compound, symmetry, system, method, mean atomic volume [Å³/atom], observed
Mn2CoNiSb2, R3m, -, MACE-MPA-0 (machine-learned potential), 17, -
FeO, Fm-3m, +1.5% uniaxial strain along [111], PBE, 10, "unstrained FeO (Fm-3m): volume = 10.12 Å³/atom (298 K, diffraction)"
NbTiSi4, C2/m, -, LDA, 14, -
InGaPAs, P-4m2, -, PET-OMat-S (machine-learned potential), 25, -